## tetragonal perovskite NbKO3
rSCAN results
remark: doubtful: it includes the strain energy of another functional's geometry
ΔEf: -2.80 eV/atom
observed: NbKO3 (orthorhombic perovskite, Amm2): formation enthalpy = -2.769 eV/atom (powder, 298 K, oxide melt solution calorimetry with thermochemical cycle)